Computed values

When trigonal InGa₂P₃ (P3m1) (-2.4% equibiaxial strain in (11-20)) is calculated with PBE+D4, the calculated E_g is 0.8 eV. Experiment gives ScN (rock-salt, Fm-3m) a smallest direct gap of 2.1 eV. We ran HSEsol on h-scandium nitride (P6₃/mmc) and found that its calculated minimum direct band gap is 2.261 eV. In the lab, LiSbS2 (C2/c) shows a = 8.021, b = 7.924, c = 6.699 Å (293 K, powder X-ray diffraction, on the paper's own axes). We ran DFT (PBEsol) on monoclinic LiSbS₂ (C2/c) (uniaxial strain ε = -0.8% along [010]) and found that its a-axis lattice constant is 7.611 Å, its cell parameter along the b axis is 7.546 Å, its c is 6.662 Å, its ρ_calc is 4.077 g cm⁻³ and its average strain perpendicular to the loading direction is 0.137 %. Experiment gives ZrSi (Pnma) a formation enthalpy of -0.802 eV/atom (FeB type, 298 K). We ran DFT (LDA) on α-ZrSi (Pnma) and found that its formation enthalpy is -1.0 eV/atom.